Simulation summary

Formula; Space group; Case; Method; Remark; Result; expt.
AgNbHfMg; P4mm; -; PET-MAD-S 1.6 (machine-learned potential); without LO-TO splitting; ω_max(Γ) 236 cm⁻¹; -
double perovskite tricalcium tungstate; -; +2.4% [100] uniaxial strain; r2SCAN meta-GGA; -; average volume per atom 13 Å³ per atom; unstrained Ca3WO6 (P21/c): volume 12.91 Å³/atom (diffraction)
PtZrSi; P-62m; -; r2SCAN meta-GGA; -; bulk modulus B0 192 GPa; -
Ge2S3H2; R-3; pressurized to 6 GPa; MACE-MPA-0+D3(BJ) (machine-learned potential); -; average volume per atom 16 Å³ per atom; -
La2GaNiO6; R-3; -; r2SCAN meta-GGA; -; net spin moment 0.1 Bohr magnetons per atom; -
Mo3TiS2Se6; P3m1; -; HSE06+D3(BJ); doubtful: it includes the strain energy of another functional's geometry; formation enthalpy -0.9 eV/atom; -
NiPtCo2Ru4; Amm2; -; DFT-LDA; -; net spin moment 0.3 Bohr magnetons per atom; -
Pt4SrAs6; C2/c; -; DFT (PBEsol); -; average volume per atom 20 Å³ per atom; -
TiZrN2; C2; under biaxial strain of -1.5% in the (010) plane; HSE06 hybrid DFT; -; N(E) within ~0.4 eV of EF 0.318 states/eV per atom; -
Zr2HfS2Te3Se; P1; Cm-ordered, unlike-pair fraction 31%; r2SCAN meta-GGA; -; N(E) within ~0.4 eV of EF 0.159 states/eV per atom; -
NaCs2NF6; Fm-3m; -; evGW0@r2SCAN; -; calculated Eg 5.9 eV; -
Ti2PtSe6; C2/m; at 3 GPa; vdW-DF-C09; -; N(E) within ~0.2 eV of EF 0.238 states/eV per atom; -
V3NbCN3; P3m1; -; r2SCAN meta-GGA; -; net spin moment 0.4 Bohr magnetons per atom; -
Ge5Si4C; Imm2; +3% biaxial strain in the (001) plane, other dimensions held; r2SCAN meta-GGA; -; "N(E) within ~0.2 eV of EF 0.038 states/eV per atom; elastic strain energy 21.80 meV/atom; average of the two in-plane principal stresses (tension taken as positive) 5.793 GPa"; -
Sc2AuAl; P4/mmm; -; PET-MAD-S 1.6 (machine-learned potential); -; "polycrystalline shear modulus in the Voigt-Reuss-Hill approximation 37.50 GPa; E_Hill 98.30 GPa; elastic modulus C11 119.8 GPa; elastic modulus C12 71.50 GPa; elastic modulus C13 76.37 GPa; elastic modulus C33 95.62 GPa"; -
C18H12P4; P-1; pressurized to 2 GPa; HSE06+D3; -; calculated minimum vertical band gap 0.986 eV; -